Benchmark for (NH4)2TiF6 (P-3m1)

Volume. Calculations give 8.413 Å³/atom with SevenNet-l3i5+D3(BJ) (machine-learned potential), 8.059 Å³/atom with r2SCAN+D3(BJ), 8.338 Å³/atom with rev-vdW-DF2, 7.95 Å³/atom with r2SCAN+rVV10, 8.341 Å³/atom with HSE06+D3, 8.713 Å³/atom with vdW-DF2, 7.384 Å³/atom with DFT-LDA and 8.362 Å³/atom with PET-OMat-S+D3(BJ) (machine-learned potential). Experiment gives 8.39 Å³/atom (diffraction).

Lattice constant c. Calculations give 4.656 Å with HSE06+D3. In the lab it is 4.702 Å (diffraction).

Lattice constant a. Calculations give 5.929 Å with HSE06+D3. Measurements give 5.92 Å (diffraction).